When rhombohedral PtRuP$_8$F$_{24}$ (R3m, No. 160) is calculated with HSE06+D3, the volume is 16 Å³/atom.
When Co3Ni2 (P4132) is calculated with r2SCAN, the volume is 11 Å³/atom.
We ran r2SCAN on tetragonal Co$_8$Au (I4/mmm, No. 139) and found that its volume is 12 Å³/atom.
We ran r2SCAN on monoclinic W$_3$Al$_2$Si$_4$ (C2, No. 5) and found that its volume is 14 Å³/atom.
When tetragonal Hf$_5$N$_4$ (I4/m, No. 87) is calculated with r2SCAN, the volume is 13 Å³/atom.
When CrSi2-type tantalum digermanide is calculated with r2SCAN, the volume is 16 Å³/atom. When it is measured, the volume is 15.79 Å³/atom (diffraction).
We ran r2SCAN on NaSrAs (P-62m) and found that its volume is 27 Å³/atom. Experiment gives NaSrAs (P-62m) a volume of 27.04 Å³/atom (diffraction).
We ran r²SCAN0 on monoclinic YMg$_{15}$ScSi$_7$O$_{32}$ (Cm, No. 8) and found that its volume is 10 Å³/atom.